With r2SCAN+rVV10, we obtain for the neutral V_O defect (next to 1 Au and 2 Mn) in AuMnO3 (P2_1/m) (vs. pure elements, 30 atoms/cell) (remark: not the ground state) a formation enthalpy of 2.8 eV.

Calculations on ordered Mg0.25Zn0.75S0.5Te0.5 (Cm) with HSE06 yield a computed bandgap energy of 1.4 eV.

With PBEsol, we obtain for Al4RhIr2Ti(11-20) surface (R-3m) (8.5 Å slab) (remark: not the ground state) an electronic DOS in a window of about ±0.2 eV centered on the Fermi energy of 0.591 states/eV per atom.

With SG4, we obtain for the (11-20) surface plane of barium hexafluoronickelate(IV) (R-3m) (3.7 Å slab) (remark: doubtful: it includes the strain energy of another functional's geometry) a surface formation energy of 0.2 J/m^2.

With r2SCAN+rVV10, we obtain for a freestanding sheet of 2H-tungsten(IV) sulfide (P6_3/mmc) (thickness of 4 layers) a VBM depth below vacuum of 5.3 eV. Measurements on WS2 (R3m) find an ionisation energy of 5.74 eV (film, 1 layer).

Calculations on cadmium pyrotantalate (C2/m) with r²SCAN yield a density of 6.763 g/cm3, a mean nearest-neighbour distance of 1.936 Å, a cell length a of 6.748 Å, a lattice parameter b of 9.413 Å, a c-axis lattice parameter of 5.489 Å and an interaxial angle β in the conventional cell of 100.2 deg.

With HSE06, we obtain for Cu8Ni2RhRu (I4/mmm) (remark: doubtful) an energy of mixing ΔE_mix (reference states: RhNiCu4 and RuNiCu4, both in space group P4/mmm) of -47.02 meV per atom.

With r²SCAN, we obtain for In3AuCa3SiGe (P-6) a heat of formation of -0.6 eV/atom.

With r²SCAN, we obtain for the neutral V_Al defect (site 1 of 2) in ordered Ga0.25Al0.75Sb (Pmm2) (vs. pure elements, 32 atoms/cell) a formation enthalpy of 3.0 eV.

Calculations on a neutral Nb vacancy in Nb2W5Mo5 (C2/m) (36-atom cell, from the pure elements) with r²SCAN yield a formation enthalpy of 4.1 eV.

With HSE06, we obtain for a (100) film of MoAl (about 8 Å thick, with Si for the outermost Al) a computed bandgap energy of 0.0 eV.

Calculations on the neutral V_Se defect (site 2 of 2) in Pt2TiS2Se4 (P-3m1) (vs. pure elements, 36 atoms/cell) with rVV10 yield a formation enthalpy of 1.6 eV.

With r²SCAN, we obtain for carborundum (Cm) a cell length a of 23.03 Å, a lattice parameter b of 2.999 Å, a c-axis lattice parameter of 4.353 Å and an interaxial angle β in the conventional cell of 100.5 deg.

Calculations on Ta substituting for W (site 3 of 4) in W4S3Se5 (Pm) (25% Ta) with LDA yield a computed widest gap in the density of states around E_F of 0.527 eV and a computed energy gap between occupied and unoccupied states of 0.000 eV.

Calculations on Pt substituting for Ti in NiAs-type TiSe (P63/mmc) (1 in 18) with MACE-MPA-0 (machine-learned potential) yield a ΔE_sub of 2.4 eV.

With PBEsol, we obtain for SnMgSr2(110) surface (Fm-3m) (8.5 Å slab) a surface formation energy of 0.6 J/m^2.

Calculations on Nb3TiSi2 (Fmm2) with PET-OMat-S (machine-learned potential) yield an average volume per atom of 16 Å³/atom.

With BEEF-vdW, we obtain for the (010) surface of In2ZrF6 (C2/m) (7.7 Å film) a VBM depth below vacuum of 7.1 eV.

With r2SCAN+SOC, we obtain for W2Ca2N5 (C2/m) (remark: doubtful: it includes the strain energy of another functional's geometry) a heat of formation of -0.9 eV/atom.

Calculations on the (11-20) surface of Ba2H3I (P-3m1) (6.7 Å film) with WC yield an E_vac − E_CBM of 1.3 eV.

Calculations on the neutral V_Y defect (next to 1 As, 2 P and 3 Se) in Y4AsPSe2 (P2/m) (vs. pure elements, 32 atoms/cell) with MS1 (remark: doubtful: it includes the strain energy of another functional's geometry) yield a formation enthalpy of 2.6 eV.

With OFR2, we obtain for TiSc4N4(100) surface (I4/m) (13.9 Å slab) an electronic DOS in a window of about ±0.2 eV centered on the Fermi energy of 0.483 states/eV per atom.

With r²SCAN, we obtain for a neutral Sc-on-Zn antisite (site 2 of 3) in Sc3Pd2Zn7 (C2/m) (36-atom cell) an average nearest-neighbor outward relaxation at the defect site of 0.081 Å and a maximum change in position of a host atom of 0.151 Å.

Calculations on TiScP(001) surface (P4/nmm) (14.1 Å slab) with r²SCAN yield an electronic DOS in a window of about ±0.2 eV centered on the Fermi energy of 0.744 states/eV per atom.

With evGW0@r2SCAN, we obtain for ordered Al2Te0.5S2.5 (Imm2) a computed bandgap energy of 4.5 eV.

Calculations on titanium trisulphide (P2_1/m) with r2SCAN+D3(BJ) yield a cell length a of 4.976 Å, a lattice parameter b of 3.398 Å and a c-axis lattice parameter of 8.763 Å. Experiment gives TiS3 (P21/m) a = 4.973, b = 3.405, c = 8.815 Å (powder XRD at room temperature, on the paper's own axes).

With r²SCAN, we obtain for Pt substituting for Cu in TiCu2Al (P63/mmc) (1 in 16) a cell length a of 4.121 Å, a c-axis lattice parameter of 7.625 Å, an average nearest-neighbor distance at the 11-coordinate dopant site of 2.642 Å and a ΔV_atom/V_atom of 1.156 %.

With mBEEF, we obtain for Sn2BaTe3 (P-3m1) a harmonic average of the effective mass of holes over crystal directions of 0.165 m_0.

With HISS, we obtain for Fe2Sb3(10-11) surface (R-3c) (5.2 Å slab) a computed bandgap energy of 0.0 eV.

Calculations on the (110) surface of MgZrPd2 (Fm-3m) (9.2 Å film) with rVV10 (remark: doubtful) yield an electronic DOS in a window of about ±0.2 eV centered on the Fermi energy of 0.714 states/eV per atom.

Calculations on the neutral V_La defect in GaPdLaN (P4/nmm) (vs. pure elements, 32 atoms/cell) with r²SCAN yield a formation enthalpy of 4.4 eV.

Calculations on the (100) surface of CdZnSSe (Pmn21) (14.2 Å film) with HISS yield a VBM depth below vacuum of 6.8 eV.